DFT results

- Sc2In in P6_3/mmc: DFT (r2SCAN) formation energy -0.5 eV per atom
- CrB-type niobium monoboride in Cmcm: DFT (r2SCAN) density 7.54 g/cm³, energy above competing phases -49 meV/atom, cohesive energy 7.16 eV/atom, states at Fermi level 0.23 per eV per atom; vs experiment: density = 7.5 g/cm³ (theoretical (X-ray) density)
- CoF4 in I4/m: r2SCAN+U formation energy -1.6 eV per atom
- ThUF9 in P422: DFT (r2SCAN) formation energy -4.0 eV per atom
- ZrSiC2 in P3m1: DFT (r2SCAN) volume 12 Å³ per atom
- sodium tantalum oxide (NaTaO3) in R-3: DFT (r2SCAN) volume 13 Å³ per atom; vs experiment: NaTaO3 (Pnma): volume = 11.74 Å³/atom (diffraction)
- Cs2AuBr in R-3m: r2SCAN+rVV10 magnetic moment 0.0 μB per atom
- CsIBr in I4/mmm: DFT (r2SCAN) magnetic moment 0.0 μB per atom
- Au4P2S6 in P-1: DFT-PBE magnetic moment 0.0 μB per atom
- Sc3Si2 in Pnma, no spin: DFT-PBE volume 21 Å³ per atom
- Cu3ScS3 in R-3: hybrid DFT (HSE06) volume 17 Å³ per atom
- bromine nitrate (NO3Br) in P2_12_12_1: r2SCAN+D4 density 3.01 g/cm³, energy above competing phases 38 meV/atom